compound & symmetry & system & functional & remark & result & observed \\
\hline
scheelite-type strontium molybdate & I4$_{1}$/a & - & PET-OMAD-S (machine-learned potential) & - & bulk elastic modulus 69 GPa & bulk modulus = 73 GPa (from elastic constants compiled in Landolt-Börnstein) \\
naquite (iron monosilicide) & - & under an applied pressure of 12 GPa & PBE0 & doubtful & computed band gap 1.8 eV & FeSi (cubic, P213) at ambient pressure: band gap = 0.06 eV (approximate, below 100 K; gap closes at higher temperature) \\
T2-MgAl$_{2}$C$_{2}$ & - & (11$\bar{2}$0) biaxial strain, ε$_{∥}$ = +1.6%, ε$_{⊥}$ = 0 & PBEsol & - & energy relative to the unstrained structure 5.586 meV/atom; half-trace of the in-plane stress tensor (compression negative) 4.954 GPa & - \\
hexagonal close-packed rhenium & - & under an applied pressure of 5 GPa & PBEsol & doubtful & average Fermi velocity 5.253 10⁵ m/s & - \\
Ruddlesden-Popper Ba$_{2}$ZrO$_{4}$ & - & - & PET-OMat-S (machine-learned potential) & - & cell volume per atom 17 A^3/atom & volume = 17.16 Å³/atom (diffraction) \\
stishovite (SiO2) & P42/mnm & - & HSE06@PBE & - & computed band gap 7.5 eV & optical gap = 8.75 eV (single crystal, 290 K, optical absorption threshold) \\
cubic boron arsenide & - & (110)-plane biaxial strain: +2.4% & GFN1-xTB (tight binding) & - & cell volume per atom 14 A^3/atom & unstrained BAs (F-43m): volume = 13.63 Å³/atom (diffraction) \\
LiPO3 & R-3c & - & HSE06@PBE & - & computed direct gap E$_{g}$,dir 6.251 eV & - \\